DFT results

## rock-salt TiC in Fm-3m
DFT-PBE results
density: 4.885 g/cm³
mean distance to the nearest neighbour: 2.167 Å
lattice constant a: 4.334 Å
mean distance from the Ti site to its 6 nearest neighbours: 2.167 Å
experiment: density 4.93 g/cm³ (fcc), a = 4.33 Å

## PbSnCdS3 in No. 107
DFT-PBEsol results
density: 6.328 g/cm³
mean distance to the nearest neighbour: 2.649 Å
lattice constant a: 4.068 Å
lattice constant c: 16.95 Å
mean distance from the Cd site to its 6 nearest neighbours: 2.786 Å

## ordered Ca0.5Ba0.5HfO3 in No. 38
DFT-r2SCAN results
density: 7.531 g/cm³
mean distance to the nearest neighbour: 2.152 Å
lattice constant a: 4.109 Å
lattice constant b: 8.139 Å
lattice constant c: 8.312 Å
mean distance from the Ba site to its 6 nearest neighbours: 2.795 Å

## ordered HfGe0.75Sn0.25 in No. 160
DFT-PBE results
density: 10.21 g/cm³
mean distance to the nearest neighbour: 2.735 Å
lattice constant a: 3.849 Å
lattice constant c: 39.97 Å
mean distance from the Hf site to its 4 nearest neighbours: 2.744 Å